Pb substituting for Sn in rock-salt SnSe (Fm-3m) (1 in 16) was studied in r2SCAN, where its a-axis lattice constant equals 6.010 Å, its avg. dopant–NN distance (6 neighbors) equals 3.046 Å and its lattice volume change on a per-atom basis equals 0.514 %.

the LaZrCu (100) surface (Cmcm, orthorhombic) (10.1 Å film) was studied in r2SCAN, where its mean nearest-neighbour distance equals 2.787 Å, its distance between the top and bottom atomic planes of the slab equals 9.306 Å and its shortest interatomic distance equals 2.515 Å.

A 2D form of InGa5Te4S2 (Cm, monoclinic) (2 layers) was studied in HSE06+D3(BJ), where its calculated minimum vertical band gap equals 2.018 eV and its harmonic average of the effective mass of holes over crystal directions equals 1.504 mₑ.

Within r2SCAN, LiCaAlN2 (P21/c) is found to have a calculated maximum bandgap in the neighbourhood of the Fermi energy of 3.273 eV and a calculated gap between the highest occupied and lowest unoccupied levels of 3.273 eV.

Within r2SCAN, the (010) surface of Pb2SnSe3 (Cmmm) (9.1 Å film) is found to have a surface energy of 0.3 J m-2.

Ba3Zr2TaO9 (P-3m1, trigonal) was studied in r2SCAN+SOC, where its D(E) averaged from about 0.4 eV below to about 0.4 eV above EF equals 0.187 states/eV per atom.

Within SevenNet-l3i5 (machine-learned potential), Fe13Si2 (C2/m, monoclinic) (remark: without LO-TO splitting) is found to have a top zone-centre optical mode of 334 cm-1.

A neutral Si vacancy (site 6 of 6) in Sn2Si6C7Ge (Cm, monoclinic) (32-atom cell) was studied in PBEsol (remark: doubtful: the cell, or its vacuum, may be too small for this result), where its D(E) averaged from about 0.4 eV below to about 0.4 eV above EF equals 0.105 states/eV per atom.

A slab cut parallel to the (0001) plane of Al (aluminum) (about 14 Å thick, with In for the outermost Al) was studied in PBEsol, where its vacuum work function equals 3.9 eV.

The (100) surface of ZrPt2Si2 (P4/nmm) (3.9 Å film) was studied in HSE06 (remark: doubtful), where its D(E) averaged from about 0.2 eV below to about 0.2 eV above EF equals 0.519 states/eV per atom.

The (001) surface of CdSe (cadmium selenide) (P4_2/mnm, tetragonal) (8.6 Å film) was studied in r2SCAN, where its electron affinity equals 4.1 eV. In experiments on CdSe (hexagonal, P63mc), the electron affinity is 4.95 eV.

An Au dopant on an Ag site (9-fold site) in MgAgSb (magnesium silver antimonide) (I-4c2, tetragonal) (1 in 8) was studied in HSE06, where its calculated gap between the highest occupied and lowest unoccupied levels equals 0.189 eV and its calculated maximum bandgap in the neighbourhood of the Fermi energy equals 0.216 eV. As measured, undoped MgAgSb (I-4c2) has a band gap of 0.16 eV (estimate from experiment).